Calculated properties

Ti₂InC MAX phase was studied in PBE0, where its volume per atom equals 14.8 A^3/atom. Within r2SCANh, HoMnO3 [P63cm] is found to have an E_f of -3.09 eV per atom. C15 ZrMo₂ [Fd3̄m, No. 227] was studied in rVV10, where its lattice constant a equals 7.663 Å. Experiment gives it a = 7.58 Å. Within QSGW with the vertex, BiO(IO₃) [Pca2₁, No. 29] (r2SCAN+rVV10 optimized structure) is found to have a calculated electronic band gap of 4.48 eV. When it is measured, the optical gap is 3.27 eV (indirect, hydrothermal photocatalyst powder, UV-vis diffuse reflectance Tauc). CsHoZnTe₃ [Cmcm, No. 63] was studied in rev-vdW-DF2 (remark: 4f levels left out), where its calculated electronic band gap equals 1.28 eV. In experiments on it, the band gap is 2.12 eV (orthorhombic, approximate). Within optB88-vdW, Ag2In2GeSe6 [Cc] is found to have an E_f of -0.34 eV per atom. Within HSEsol, NaCl-type BaSe is found to have a highest Γ-point phonon frequency including LO-TO splitting of 175 cm⁻¹ and a LO phonon frequency at Γ of 175 cm⁻¹. Experimentally, it has a zone-centre LO phonon of 156 cm⁻¹. HoIr₂ [Fd3̄m, No. 227] was studied in HSE06+D3, where its lattice constant a equals 7.399 Å. Experimentally, HoIr2 (Fd-3m) has a = 7.49 Å (diffraction).